Calculated properties

Within PBE, iron monoaluminide (Pm-3m, No. 221) is found to have a lattice constant a of 2.875 Å. Experimentally, it has a = 2.913 Å (body-centred cubic).

perovskite gadolinium scandate was studied in HSE06, where its static permittivity equals 25.4. As measured, it has a static permittivity of 21 (orthorhombic perovskite, single crystal, 298 K).

Within PBE, CsCl-type ScPd is found to have a volume of 18.2 Å³ per atom. Experiment gives it a volume of 17.69 Å³/atom (diffraction).

fcc lead was studied in rev-vdW-DF2, where its volume equals 31.2 Å³ per atom. In experiments on it, the volume is 30.33 Å³/atom (diffraction).